InSiCN [P3m1] by DFT-PBEsol -> static permittivity 11.5
ordered ZnS0.5Te0.5 [P3m1], +2% [11-20] uniaxial strain by DFT-r2SCAN -> lowest optical phonon at the zone centre (negative if imaginary) 36.60 cm⁻¹
MnReRh4Al6 [I4/mmm] by PBEsol+SOC -> net moment 0.25 μB/atom
Ti2Zn2Sn [Cmmm] by PET-OMat-S (machine-learned potential) (remark: without LO-TO splitting) -> top optical phonon 267 cm-1
LiY2AuO2Te2 [P-4m2] by DFT (LDA) (remark: without LO-TO splitting) -> top optical phonon 483 cm-1
Ti4Al3Ag [I4/mmm] by DFT-HSE06 -> computed band gap 0.00 eV
LiIn2SbTe2 [I-4m2], (110) in-plane biaxial strain of +1.5%, no out-of-plane cell relaxation by DFT-HSE06 -> mean distance to the nearest neighbour 2.818 Å, shortest distance from Li to its first shell of neighbours 2.804 Å, longest distance from Li to its first shell of neighbours 2.804 Å
Ir3In [I4/mmm] by rev-vdW-DF2 -> volume 15.6 Å³/atom
TiSi3C4 [P3m1], at a pressure of 7.5 GPa by DFT-PBEsol -> volume 10.6 Å³/atom
Pt2NiAl [P4/mmm] by DFT-HSE06 -> elastic Debye temperature 337.1 K
SiO2 [I-42d] by PBEsol0 -> computed smallest direct gap 8.461 eV; vs measured: SiO2 (P42/mnm): optical gap 8.75 eV (single crystal, 290 K, optical absorption threshold)
Ba3PtO4 [I4/mmm] by DFT-PBEsol (remark: without LO-TO splitting) -> top optical phonon 631 cm-1
AgNi3AuSn [R3m] by PET-OMat-S (machine-learned potential) -> shear modulus (Hill average) 24.79 GPa, Young's modulus (Hill average) 69.19 GPa, highest zone-centre vibration of the computed cell 295.9 cm⁻¹, Poisson's ratio (Hill average) 0.395, longitudinal speed of sound in a polycrystal 3.634 km/s, transverse speed of sound in a polycrystal 1.513 km/s
YZrCu2Al2 [P-6m2] by optB88-vdW -> density of states within about 0.2 eV of the Fermi level 0.812 states/eV per atom
IrCo2Si3 [P4/mmm] by DFT-PBEsol (remark: without LO-TO splitting) -> top optical phonon 420 cm-1
Ca2Mg2AsSe2Cl [Imm2] by HSE03 -> computed smallest direct gap 2.313 eV
Ti2TaNbGe2 [P-4m2] by DFT-PBEsol -> energy of formation -0.52 eV/atom
Ba2Zn4AlGaIn2 [Amm2] by DFT-HSE06 -> energy of formation -0.31 eV/atom
NaLiZnO2 [P3m1] by AM05 -> computed smallest direct gap 1.681 eV
hexagonal Mg3BN3, +3% [1-100] uniaxial strain by DFT-PBEsol (remark: doubtful) -> static permittivity 9.5
BiAlO3 [R-3] by revTPSS (remark: doubtful: it includes the strain energy of another functional's geometry) -> energy of formation -2.10 eV/atom
HfTaPt10 [C2/m] by HSEsol -> computed band gap 0.00 eV
RbCa2Cl5 [Immm], at a pressure of 6 GPa by ωB97X -> computed smallest direct gap 11.43 eV
BaAg2GeSSe3 [P1], -1% [100] uniaxial strain by GW (G0W0@r2SCAN) -> computed band gap 1.28 eV
NbPt [P4/mmm] by AM05+SOC -> density of states within about 0.2 eV of the Fermi level 0.606 states/eV per atom
ottemannite (Sn2S3) [Pnma], +1% uniaxial strain along [010] by DFT-r2SCAN (remark: without LO-TO splitting) -> top optical phonon 318 cm-1
Ta2W2Re [I4mm] by MS-B86bl -> density of states within about 0.2 eV of the Fermi level 0.335 states/eV per atom
InNbO4 [C2/m] by DFT-PBEsol -> lowest optical phonon at the zone centre (negative if imaginary) 78.28 cm⁻¹, mean lattice thermal conductivity at 300 K 6.184 W/(m K), mean lattice thermal conductivity at 300 K with a single isotope of each element 6.188 W/(m K)
In5AlAs2Sb4 [P3m1], -1% equibiaxial strain in (0001) by r2SCAN+SOC -> volume 31.5 Å³/atom
ordered Sn0.25Ge0.75S [Pm] by GW (G0W0@HSE06) -> computed smallest direct gap 1.925 eV; vs measured: Sn0.25Ge0.75S (Pnma): smallest direct gap 1.43 eV (nanostructure, diffuse reflectance)
A15 V3Sn [Pm-3n], -0.5% [110] uniaxial strain by PET-MAD-S 1.6 (machine-learned potential) -> energy relative to the unstrained cell 0.170 meV/atom, uniaxial stress, positive in tension -0.681 GPa
Al2Rh [Pmmm], on the lattice of Al2Cu by DFT-r2SCAN -> mean distance to the nearest neighbour 2.606 Å, mean distance from the Rh site to its 12 nearest neighbours 2.698 Å